When Pb₂CdSn₃Te₆ (space group P4/mmm, tetragonal) (+1% uniaxial strain along [110], other dimensions held) is calculated with PBEsol, the calculated band gap Eg is 0.00 eV.
We ran PBE on In2AlP2As (space group P3m1) (at 1 GPa) (remark: doubtful) and found that its static dielectric constant ε0 is 13.6.
We ran rVV10 on siderite (iron carbonate) (no spin) (remark: doubtful: it includes the strain energy of another functional's geometry) and found that its energy difference E − E(FM start) is 468.7 meV per Fe atom.
We ran PBE+D3(BJ) on InB₄P₅ (space group Cm, monoclinic) and found that its calculated band gap Eg is 0.00 eV.
We ran r2SCAN on TaNb₂N₃ (space group P2₁/m, monoclinic) (+2% uniaxial strain along [001], other dimensions held) and found that its avg. NN distance rNN is 2.199 Å, its shortest bond length from N to its first coordination sphere is 2.175 Å and its first-shell N bond distance (max.) is 2.326 Å.
When nickel (Ni) (space group I4/mmm, tetragonal) is calculated with EAM (force field), the highest phonon frequency at q = 0 for the cell used in the calculation is 335.0 cm⁻¹.
When fluorite-type lutetium dihydride is calculated with PBE, the D_calc is 9.307 g/cm³, the avg. NN distance rNN is 2.173 Å, the lattice parameter a is 5.017 Å and the mean distance between the lutetium site and the 8 closest atoms is 2.173 Å. As measured, it has a density of 9.22 g/cm³ (fluorite) and a = 5.033 Å (diffraction).
We ran LDA on BeCu₃O₄ (space group Cm, monoclinic) and found that its DOS within ~0.2 eV of EF is 0.951 states/eV per atom and its largest local spin magnetic moment μ_spin is 0.000 Bohr magnetons.
When GaGe2SbTe5 (space group P3m1) is calculated with r2SCAN (remark: doubtful: it includes the strain energy of another functional's geometry), the enthalpy of formation is -0.07 eV/atom.
When FeC₂N₂S₂ (space group P-1, triclinic) (+1.6% biaxial strain in the (001) plane) is calculated with rVV10, the net magnetic moment μ is 0.00 μB/atom.
When Ta2O5 (space group Pmm2) (+3% biaxial strain in the (100) plane) is calculated with PET-OMAD-S+D3(BJ) (machine-learned potential), the E(ε) − E(0) is 32.97 meV/atom and the average in-plane stress (σxx + σyy)/2 (tensile > 0) is 12.97 GPa.
When Pb2AsTaO6 (space group Amm2) (+2% uniaxial strain along [001]) is calculated with PBEsol, the E(ε) − E(0) is 0.773 meV/atom and the applied uniaxial stress (σ > 0 for tension) is 1.130 GPa.
When ZrNb₂N₃ (space group Immm, orthorhombic) (+2% biaxial strain in the (001) plane) is calculated with PET-MAD-S 1.6 (machine-learned potential), the cell volume per atom is 11.5 Å^3/atom.
We ran GFN1-xTB (tight binding) on W4S5Se3 (space group Pm) and found that its calculated lowest direct band-gap energy E_dir is 1.767 eV.
When CsCdClI₂ (space group Pmmm, orthorhombic) (+0.5% biaxial strain in the (010) plane) is calculated with HSE06@PBE, the calculated lowest direct band-gap energy E_dir is 2.597 eV.
We ran PBE on SrPbTi₂O₆ (space group P4/mmm, tetragonal) (-0.5% biaxial strain in the (001) plane) and found that its cell volume per atom is 12.3 Å^3/atom.
We ran rVV10 on boron nitride (BN) (space group P6₃/mmc, hexagonal) (+1% biaxial strain in the (0001) plane) and found that its E(ε) − E(0) is 5.840 meV/atom and its average in-plane stress (σxx + σyy)/2 (tensile > 0) is 9.966 GPa.
We ran PET-OMat-S+D3(BJ) (machine-learned potential) on 2H-tungsten diselenide (+3.6% biaxial strain in the (0001) plane, other dimensions held) (remark: without LO-TO splitting) and found that its highest optical phonon frequency at Γ is 293 cm⁻¹. When unstrained WSe2 (P63/mmc) is measured, the highest zone-centre phonon is 310 cm⁻¹ (resonant Raman scattering).
When NaAgHgTe2 (space group P-4m2) is calculated with PET-OMAD-S (machine-learned potential), the c44 is 13.27 GPa, the VRH Poisson's ratio is 0.351, the aggregate compressional wave velocity VP is 2.856 km/s, the vt (polycrystal) is 1.368 km/s and the Debye temperature derived from elastic moduli is 147.9 K.
When a freestanding sheet of GePH₆F is calculated with r2SCAN (remark: doubtful), the E_vac − E_VBM is 7.22 eV.
We ran SCAN on InSe (space group Pnnm) and found that its calculated lowest direct band-gap energy E_dir is 1.437 eV. In the lab, InSe (hexagonal layered) shows a smallest direct gap of 1.4 eV.
When cobalt monocarbide (CoC) (space group Pnma, orthorhombic) (on the lattice of CoB) is calculated with r2SCAN, the avg. NN distance rNN is 1.809 Å and the mean distance between the carbon site and the 9 closest atoms is 2.060 Å.
We ran LDA on chromium (Cr) (space group I-43m, cubic) and found that its cell volume per atom is 11.1 Å^3/atom. In experiments on Cr (Im-3m), the volume is 11.99 Å³/atom (diffraction).
When K₂CaH₂Cl₂ (space group P4/mmm, tetragonal) is calculated with PBE+D3(BJ), the cell volume per atom is 25.8 Å^3/atom.